According to DFT (PBEsol), Ru3Rh (P-6m2, No. 187) (constrained to the Ru3Co lattice) has a calculated energy band gap of 0.00 eV.
At the DFT (PBE) level, Nb2MnSi6 (C222, No. 21) ((001) biaxial strain, ε = +3%) shows a calculated energy band gap of 0.00 eV.
In the lab, HfTiO4 (orthorhombic, Pbcn) shows an optical gap of 3.42 eV (film, as deposited, indirect allowed transition, XPS Hf:Ti 0.48:0.52, optical absorption). At the rev-vdW-DF2 level, HfTiO4 (P-421m) (+1% uniaxial strain along [100]) shows a calculated energy band gap of 2.24 eV.
In experiments on PbTe (Fm-3m), the band gap is 0.31 eV (direct). According to GW (G0W0@PBE), altaite (PbTe) has a calculated energy band gap of 0.96 eV.
According to GW (G0W0@PBE), ordered Ge0.5Si0.5O2 (P63, No. 173) (at p = 3 GPa) has a calculated energy band gap of 7.49 eV.
Experiment gives Si0.5Ge0.5 (alloy, amorphous) an optical gap of 1.43 eV (film, hydrogenated a-Si,Ge:H, about 50 at.% Ge, magnetron sputtered, Tauc plot). At the HSE06 hybrid DFT level, ordered Si0.5Ge0.5 (P-3m1, No. 164) shows a calculated energy band gap of 1.08 eV.
At the HSE06@PBE level, double perovskite Sr2ZnWO6 (P21/c, No. 14) ((001) biaxial strain, ε = +2%) (remark: doubtful: the step to a band edge, which was taken from another method's bands, may not hold here) shows a calculated energy band gap of 4.88 eV.
Experimentally, TiO2 (I41/amd) has a band gap of 3.2 eV (anatase, bulk value). At the RPBE level, anatase TiO2 shows a calculated energy band gap of 2.09 eV.
At the DFT (PBE) level, WMoO6 (P21/m) (-2% uniaxial strain along [001]) shows a calculated energy band gap of 1.11 eV.
According to TPSS, Ag3In3Sn2 (Pmm2, No. 25) (at p = 1 GPa) has a calculated energy band gap of 0.00 eV.
At the DFT (PBE) level, Pt4Ge3Si3 (Pm) shows a calculated energy band gap of 0.00 eV.
At the r2SCAN+rVV10 level, ordered PbGe0.5Si2.5 (Cm, No. 8) shows a calculated energy band gap of 0.00 eV.
According to HSE06@PBE, Cs2CdSnBr2Cl4 (I4/mmm, No. 139) has a calculated energy band gap of 2.24 eV.
As measured, unstrained Cu2FeSnS4 (tetragonal stannite, I-42m) has a band gap of 1.32 eV (powder, UV-Vis-NIR absorption). According to LAK, Cu2FeSnS4 (Fmm2, No. 42) ((001) biaxial strain, ε = +3%) has a calculated energy band gap of 0.20 eV.
According to rev-vdW-DF2, Ge3Sn2C3 (P3m1, No. 156) (uniaxially strained by +1.2% along [0001]) has a calculated energy band gap of 0.00 eV.
At the DFT (PBE) level, Hg5S2Se2Te (I-4m2, No. 119) (Imm2 atomic arrangement with 57% mixed pairs) shows a calculated energy band gap of 0.00 eV.
According to DFT-LDA, BaIn4Sn3 (P4/mmm) has a calculated energy band gap of 0.00 eV.
At the r2SCAN meta-GGA level, a 2D sheet of In5GaSe6 (ε_biax = -1.5% in plane) shows a calculated energy band gap of 2.15 eV.
According to HSE06@PBE, ordered AgCl0.25I0.75 (P3m1, No. 156) has a calculated energy band gap of 2.04 eV.
According to DFT-LDA, Li2TaNbO6 (R3) (at 6 GPa) has a calculated energy band gap of 3.55 eV.
According to DFT-LDA, Sn3S2Se (P-3m1) has a calculated energy band gap of 0.00 eV.
At the GFN1-xTB (tight binding) level, FeTi2S2Se2 (C2/m) (at 20 GPa) (remark: doubtful: it relaxed to a cell whose proportions differ from the given one's by over 8%) shows a calculated energy band gap of 0.00 eV.
At the HSE06 hybrid DFT level, ordered Sc0.5In0.5N (R-3m, No. 166) shows a calculated energy band gap of 3.11 eV.
At the DFT (PBE) level, Co3NiAl4 (R3, No. 146) ([11-20] axis strained by -1.5%, remaining dimensions unchanged) shows a calculated energy band gap of 0.00 eV.
According to optB88-vdW, WS3 (P4/nmm, No. 129) has a calculated energy band gap of 0.00 eV.
At the HSE06@PBE level, Na3AgH4O4 (Cm) shows a calculated energy band gap of 2.78 eV.
At the DFT (PBEsol) level, TiC (P63/mmc, No. 194) ((10-10) biaxial strain, ε = -1%) shows a calculated energy band gap of 0.00 eV.
According to HSE06 hybrid DFT, Ge2Si5 (Cm, No. 8) (at p = 1 GPa) has a calculated energy band gap of 1.13 eV.
According to mBJ, SnSe2O6 (Pa-3, No. 205) has a calculated energy band gap of 4.43 eV.
When unstrained SiC (hexagonal, P63mc) is measured, the band gap is 3.0 eV (293 K). At the HSE06 hybrid DFT level, 27R-SiC ((0001) biaxial strain, ε = +3%) shows a calculated energy band gap of 2.74 eV.
At the DFT (PBE) level, HgZnSSe (P3m1, No. 156) ((0001) biaxial strain, ε = +1.6%) shows a calculated energy band gap of 0.00 eV.
According to DFT (PBEsol), PbSiGe2 (P-4m2, No. 115) ([110] axis strained by +1%, remaining dimensions unchanged) has a calculated energy band gap of 0.00 eV.